Task: estimate the r²SCAN result for In2O3 (indium(III) oxide) [#12] (using the Sc2O3 cell parameters) (remark: without LO-TO splitting).
Answer: highest optical phonon frequency at Γ 743 cm^-1
Measurements on unstrained In2O3 (cubic bixbyite, Ia-3) find a highest zone-centre phonon of 636.2 cm⁻¹ (single crystal, 10 K, Raman spectroscopy).

Q: What does r2SCAN+D3(BJ) give for sodium indium telluride (NaInTe2) [#166] (remark: doubtful: it includes the strain energy of another functional's geometry)?
A: The formation energy from the elements is -0.71 eV atom⁻¹.

Q: What does DFT-LDA give for cinnabar (HgS) [P3221] (+2.25% shear strain between [0001] and [1-100])?
A: The lowest ω_opt(Γ) (< 0 if imaginary) is 31.18 cm^-1.

Q: What does r²SCAN give for intermetallic BaSr [#194]?
A: The product of resistivity and electron mean free path along the c direction is 40.91 10⁻¹⁶ Ω m².

Task: estimate the rVV10 result for indium bismuth antimonide (In4BiSb3) [#107].
Answer: a-axis lattice constant 6.984 Å, unit cell dimension c 10.11 Å, density 6.958 g/cc and nearest-neighbor distance averaged over all atoms 3.083 Å

Task: estimate the HSE result for lead tin mercury sulfide (Pb2Sn2HgS5) [#8] (biaxially strained by +0.75% in the (010) plane).
Answer: lowest ω_opt(Γ) (< 0 if imaginary) 24.88 cm^-1

Task: estimate the DFT-LDA result for Pb2CGe [P63mc].
Answer: formation energy from the elements 1.02 eV atom⁻¹

Task: estimate the WC result for intermetallic Mg2AgZn2Hg [#12] (biaxially strained by +2.25% in the (001) plane).
Answer: lowest ω_opt(Γ) (< 0 if imaginary) 19.90 cm^-1

Q: What does HSE give for Mg4PdGa [I422]?
A: The lowest ω_opt(Γ) (< 0 if imaginary) is 114.4 cm^-1.

Q: What does SevenNet-0 (machine-learned potential) give for intermetallic Ti2NbPt [#225] (remark: without LO-TO splitting)?
A: The highest optical phonon frequency at Γ is 161 cm^-1.

Task: estimate the GGA-PBEsol result for Zr4N2SbS [P-6m2].
Answer: bulk modulus B 172 GPa

Q: What does GGA-PBEsol give for HfIr2In [I4/mmm]?
A: The Debye characteristic temperature from elastic data is 323.2 K.

Task: estimate the r²SCAN result for Li2SiSe3 [#44].
Answer: formation energy from the elements -0.98 eV atom⁻¹

Task: estimate the GGA-PBEsol result for Mg3MnFe2Pt6 [Cmmm] (remark: not the ground state; doubtful: it relaxed to a cell whose proportions differ from the given one's by over 8%).
Answer: V/N 14.5 Å³/atom

Q: What does GGA-PBEsol give for ZrMn2O6 [P-31m] (remark: not the ground state; without LO-TO splitting)?
A: The highest optical phonon frequency at Γ is 753 cm^-1.

Task: estimate the r²SCAN result for LiLaO2 [R-3m].
Answer: calculated bandgap energy 3.60 eV

Task: estimate the GGA-PBEsol result for strontium bismuth aluminum oxide (SrBi2Al2O7) [#155] (remark: doubtful).
Answer: hole effective mass (harmonic mean over directions) 3.896 mₑ

Task: estimate the HSE result for wurtzite aluminum phosphide [#186] (+1.6% biaxial (0001) strain at constant perpendicular cell length).
Answer: calculated bandgap energy 2.67 eV
As measured, unstrained AlP (F-43m) has a band gap of 2.5 eV (4 K, excitonic edge of the indirect gap).

Q: What does r2SCAN+rVV10 give for PbSnSSe [R3m] (-0.8% uniaxial strain along [1-100])?
A: The strain energy per atom is 0.260 meV atom⁻¹ and the uniaxial stress (tension positive) is -0.520 GPa.

Q: What does optB88-vdW give for Sr4S2BrCl3 [#8]?
A: The formation energy from the elements is -2.58 eV atom⁻¹.

Q: What does HSE give for NaCl-type lanthanum nitride (remark: doubtful: it includes the strain energy of another functional's geometry)?
A: The formation energy from the elements is -1.43 eV atom⁻¹.
As measured, LaN (Fm-3m) has a formation enthalpy of -302 kJ/mol (rock salt).

Q: What does HSE give for intermetallic MgY2Cu [#123]?
A: The lowest ω_opt(Γ) (< 0 if imaginary) is 96.64 cm^-1.

Task: estimate the r²SCAN result for tungsten aluminum oxide (WAlO4) [#12] (biaxially strained by +1% in the (010) plane).
Answer: strain energy per atom 3.228 meV atom⁻¹ and ⟨σ∥⟩ (tension positive) 5.149 GPa

Task: estimate the r²SCAN result for intermetallic WRu3Co2 [#187].
Answer: lowest ω_opt(Γ) (< 0 if imaginary) 63.09 cm^-1

Q: What does GGA-PBEsol give for lithium nickel telluride (LiNiTe2) [#166]?
A: The lowest ω_opt(Γ) (< 0 if imaginary) is 88.59 cm^-1, the phonon resistivity ρph perpendicular to c at T = 300 K is 31.22 μΩ-cm, the ρc (phonon-limited, 300 K) is 46.28 μΩ-cm, the λep is 0.676 and the electronic mean free path ℓ at 300 K is 3.494 nm.

Task: estimate the DFT-LDA result for CsLuTeSe [#160].
Answer: calculated bandgap energy 1.18 eV

Task: estimate the rev-vdW-DF2 result for ZrPtS2Te2 [#156].
Answer: formation energy from the elements -0.98 eV atom⁻¹

Q: What does HSE give for tin zinc sulfide (SnZnS2) [#186]?
A: The calculated bandgap energy is 0.99 eV.

Q: What does M11 give for thortveitite-type scandium pyrogermanate [#12]?
A: The calculated bandgap energy is 11.98 eV.

Task: estimate the r2SCAN+rVV10 result for CuNi2Co3 [P4/mmm].
Answer: V/N 10.7 Å³/atom

Task: estimate the r²SCAN result for intermetallic Ru2Ti3Al [#38].
Answer: V/N 15.0 Å³/atom

Q: What does HSE give for intermetallic Mn2CoSn3 [#65]?
A: The lowest ω_opt(Γ) (< 0 if imaginary) is 60.62 cm^-1.